First-principles data

We ran G0W0 from HSE06 on V₂Si₂O₇ (space group P1̄, no. 2) and found that its smallest direct QP gap between same-spin bands from one-shot GW on HSE06 is 4.24 eV, its spin splitting of the conduction band edge (HSE06+G0W0) is 0.00 eV, its HSE06+G0W0 band gap is 4.23 eV and its VBM exchange splitting ΔEex (G₀W₀/HSE06) is 0.00 eV.
We ran G0W0 from HSE06 on jacobsite (Mn ferrite) and found that its smallest direct QP gap between same-spin bands from one-shot GW on HSE06 is 2.36 eV, its spin splitting of the conduction band edge (HSE06+G0W0) is 2.07 eV, its HSE06+G0W0 band gap is 2.36 eV and its VBM exchange splitting ΔEex (G₀W₀/HSE06) is 1.06 eV. Experimentally, MnFe2O4 (Fd-3m) has a band gap of 1.5 eV (nanostructure, 6 nm, diffuse reflectance).
When MgTi₂O₄ (space group I4₁/a, no. 88) is calculated with G0W0 from HSE06, the smallest direct QP gap between same-spin bands from one-shot GW on HSE06 is 2.39 eV, the spin splitting of the conduction band edge (HSE06+G0W0) is 0.00 eV, the HSE06+G0W0 band gap is 2.36 eV and the VBM exchange splitting ΔEex (G₀W₀/HSE06) is 0.00 eV.
When NaFeTi₃O₈ (space group Cm, no. 8) is calculated with G0W0 from HSE06, the smallest direct QP gap between same-spin bands from one-shot GW on HSE06 is 4.55 eV, the spin splitting of the conduction band edge (HSE06+G0W0) is 0.00 eV, the HSE06+G0W0 band gap is 4.47 eV and the VBM exchange splitting ΔEex (G₀W₀/HSE06) is 0.00 eV.
When Ba₂MnO₄ (space group I4/mmm, no. 139) is calculated with G0W0 from HSE06, the smallest direct QP gap between same-spin bands from one-shot GW on HSE06 is 2.66 eV, the spin splitting of the conduction band edge (HSE06+G0W0) is 0.00 eV, the HSE06+G0W0 band gap is 2.52 eV and the VBM exchange splitting ΔEex (G₀W₀/HSE06) is 0.00 eV.
We ran G0W0 from HSE06 on γ-copper(II) pyrovanadate and found that its smallest direct QP gap between same-spin bands from one-shot GW on HSE06 is 4.32 eV, its spin splitting of the conduction band edge (HSE06+G0W0) is 0.00 eV, its HSE06+G0W0 band gap is 4.23 eV and its VBM exchange splitting ΔEex (G₀W₀/HSE06) is 0.00 eV. Measurements on Cu2V2O7 (phase not stated) find a band gap of 2.2 eV (sonication-assisted sol-gel sample).
When O'3-sodium nickelate is calculated with G0W0 from HSE06, the smallest direct QP gap between same-spin bands from one-shot GW on HSE06 is 3.07 eV, the spin splitting of the conduction band edge (HSE06+G0W0) is 0.00 eV, the HSE06+G0W0 band gap is 2.75 eV and the VBM exchange splitting ΔEex (G₀W₀/HSE06) is 0.00 eV.
When FeTiO3 (space group Cc) is calculated with G0W0 from HSE06, the smallest direct QP gap between same-spin bands from one-shot GW on HSE06 is 2.20 eV, the spin splitting of the conduction band edge (HSE06+G0W0) is 0.00 eV, the HSE06+G0W0 band gap is 2.00 eV and the VBM exchange splitting ΔEex (G₀W₀/HSE06) is 0.00 eV.